- BaPbF₆ (R-3m): PBEsol+U+SOC computed bandgap energy 3.1 eV
- AgH₄WNS₄ (I-4): DD-PBE0+SOC computed bandgap energy 2.8 eV
- La2Rh (P-3m1): DFT (r2SCAN) computed bandgap energy 0.0 eV
- MgGeN₂ (I-42d): hybrid DFT (HSE06) computed bandgap energy 4.0 eV; vs experiment: MgGeN2 (Pna21): band gap 4.28 eV (film, optical transmittance)
- TiPtSi (F-43m): hybrid DFT (HSE06) computed bandgap energy 1.6 eV
- CaHfO₃ (R3c): hybrid DFT (HSE06) computed bandgap energy 6.5 eV
- scheelite-type HfSiO₄ (I4₁/a), (110)-plane biaxial strain: -1.2%: DFT (r2SCAN) computed bandgap energy 5.5 eV; vs experiment: unstrained HfSiO4 (amorphous): band gap 6.0 eV
- Al₆PAs₄Sb (Pmm2), constrained to the Ga₆PAs₄Sb lattice: hybrid DFT (HSE06) computed bandgap energy 1.6 eV